Q: What does r²SCAN+D4 give for Ca2Zn3 (Immm)?
A: The calculated Eg is 0.00 eV.

Task: estimate the PBEsol result for AlBrCuGaS3 (Cm) (strained +3% in shear between [001] and [010]).
Answer: calculated Eg 1.15 eV

Task: estimate the HSE06 result for CuFeN (P4/nmm) (P = 8 GPa).
Answer: calculated Eg 0.00 eV

Q: What does PBEsol give for AsGa5N2P2 (Imm2)?
A: The calculated Eg is 0.44 eV.

Q: What does HSE06 give for CoFI (P21/m)?
A: The calculated Eg is 2.34 eV.

Q: What does r2SCAN give for CoRh3 (Pm-3m)?
A: The calculated Eg is 0.00 eV.

Q: What does HSE06 give for Cd6SeTe5 (R3)?
A: The calculated Eg is 1.45 eV.

Q: What does MGGAC give for Al3AsSb2 (Imm2)?
A: The calculated Eg is 1.82 eV.

Q: What does B3LYP give for IInO6Sr (P312) (lattice parameters set to RaInO6I values)?
A: The calculated Eg is 3.78 eV.

Task: estimate the PBEsol result for I4PbTl2 (C2/m).
Answer: calculated Eg 1.70 eV

Task: estimate the LDA result for MgS5Zn4 (I-4).
Answer: calculated Eg 2.14 eV

Task: estimate the HSE06 result for GaInSTe (Pm) (-2% (001) biaxial strain).
Answer: calculated Eg 1.11 eV

Q: What does B3PW91 give for In2Si2S3O3 (P1) (-1% uniaxial strain along [001])?
A: The calculated Eg is 3.05 eV.

Task: estimate the HSE06+D3(BJ) result for MgBi2Te4 (R-3m) (+3.6% shear strain between [0001] and [1-100]).
Answer: calculated Eg 0.92 eV

Task: estimate the r2SCAN result for AlCuNiTi (F-43m) (P = 4 GPa).
Answer: calculated Eg 0.00 eV

Q: What does RS-DDH give for tetragonal calcium wolframate (-2% [001] uniaxial strain)?
A: The calculated Eg is 6.68 eV.

Q: What does WC give for Mo3Rh5 (Amm2)?
A: The calculated Eg is 0.00 eV.

As measured, unstrained Si3N4 (amorphous) has a band gap of 5.0 eV (approximate value).
Task: estimate the HSE06 result for beta-trisilicon tetranitride (+1% [0001] uniaxial strain).
Answer: calculated Eg 5.56 eV

Task: estimate the LDA result for AgScSeTe (R-3m) (P = 1.5 GPa).
Answer: calculated Eg 0.93 eV

Task: estimate the HSE06 result for Bi2NaO6Sc (R3).
Answer: calculated Eg 1.75 eV

Q: What does mTASK give for AlAsGa3N3 (P3m1) (strained +1.2% in shear between [1-100] and [11-20])?
A: The calculated Eg is 0.00 eV.

Task: estimate the optB86b-vdW result for ZrVRu2 (P4/mmm).
Answer: calculated Eg 0.00 eV

In the lab, Mg0.5Zn0.5O (alloy) shows a band gap of 4.5 eV (film, metastable solid solution).
Task: estimate the HSE06 result for MgZnO2 (P4/mmm).
Answer: calculated Eg 3.33 eV

Q: What does r2SCAN give for Cd4OS3 (P-43m)?
A: The calculated Eg is 0.78 eV.

Q: What does HSE06 give for Sn2Te6Zr (P-31m)?
A: The calculated Eg is 0.00 eV.

Q: What does HISS give for Au2SnSb (R3m)?
A: The calculated Eg is 0.00 eV.

Experiment gives Ag2MnS4Sn (monoclinic) a band gap of 2.0 eV.
Task: estimate the N12 result for Ag2MnS4Sn (I-42m).
Answer: calculated Eg 0.32 eV

Task: estimate the HSE06 result for GeKP (R3m).
Answer: calculated Eg 1.39 eV

Q: What does PBEsol+DMFT give for CdCuOS (P4/nmm) (+1.5% (100) biaxial strain)?
A: The calculated Eg is 0.33 eV.

Q: What does GW (G0W0 from r²SCAN) give for AgGa4InS3Se4Te (Cm)?
A: The calculated Eg is 1.57 eV.

Experiment gives CaSiN2 (Pbca) at ambient pressure an optical gap of 4.5 eV (at an unstated temperature, by diffuse reflectance).
Q: What does HISS give for calcium silicon nitride (CaSiN2) (I-42d) (P = 15 GPa)?
A: The calculated Eg is 6.31 eV.

Q: What does HSEsol give for Cl6Cu2Ra (Immm) (remark: doubtful: it relaxed to a cell whose proportions differ from the given one's by over 8%)?
A: The calculated Eg is 0.00 eV.